Computed values

Crystal, Space group, Case, Functional, Remark, Magnetic moment [Bohr magnetons per atom], lab value
MoGe₂O₆, C2/c, "(001) slab, 10.6 Å thick layer", HSE, -, 0.11, -
UAsS, I4/mmm, -, MS-PBEl, -, 0.73, "UAsS (P4/nmm): saturation moment per atom 0.39 μB (4.2 K, spontaneous moment from easy-axis magnetisation)"
Co, R-3m, "(0001) surface, 6.7 Å film", GGA-PBEsol, -, 1.69, -
Cr₂Rh₅, C2/c, "(001) slab, 13.5 Å thick layer", GGA-PBEsol, -, 0.14, -
Mn₂Ga₂Se₅, P3̄m1, "freestanding sheet, 1 ML", r²SCAN, not the ground state, 1.11, -
Fe₈N, -, "(101) thin film, ~8 Å thick, outermost Fe replaced by Mn", GGA-PBEsol, -, 2.12, -
CoPtNi₃, R3m, "(112̄0) slab, 6.4 Å thick layer", HSE, -, 1.02, -
Rb₂CuCl₂Br₂, Cmce, "(001) slab, 10.7 Å thick layer", LDA+U, doubtful, 0.14, -
CuAlF₆, R3̄, -, HSE, -, 0.25, -
PuPt₂Si₂, P4/nmm, -, SOGGA, not the ground state, 1.05, -
LiVSi₂O₆, C2/c, -, rVV10, -, 0.20, -
CrIr5, Amm2, "(110) surface, 3.4 Å film", GGA-PBEsol, -, 0.15, -
Fe₅O₈, C2/m, "(110) slab, 9.5 Å thick layer", GGA-PBEsol, -, 1.23, -
GdCo₂B₂, -, "(101) thin film, ~10 Å thick, outermost Co replaced by Pt", HSEsol, -, 1.56, -
ZnVO3, P-1, "(001) surface, 10.0 Å film", r²SCAN, -, 0.20, -
SmPdP, P63/mmc, "(11-20) surface, 4.1 Å film", GGA-PBEsol, -, 1.73, -
CoFePd₃Ni₃, P4mm, -, GGA-PBEsol, -, 0.97, -
NaNiO₂, P2₁/c, "(010) slab, 13.5 Å thick layer", HSE, -, 0.25, -
Pd₇Ni₅, -, "(100) thin film, ~11 Å thick, outermost Ni replaced by Au", BEEF-vdW, -, 0.41, -
Nb₂MoCo, P4/mmm, "(110) slab, 4.5 Å thick layer", r²SCAN, -, 0.12, -
Fe2Ga2S5, P-3m1, -, OFR2, not the ground state, 0.86, -
FePt2, I4/mmm, "(001) surface, 17.0 Å film", HSE12s, -, 1.34, -
Ti₂CO, -, "(110) thin film, ~8 Å thick, outermost Ti replaced by V", HSE, doubtful: the result may owe much to the strain of another method's geometry, 0.40, -
Fe6CoNi, P4/mmm, -, HSE, -, 2.43, -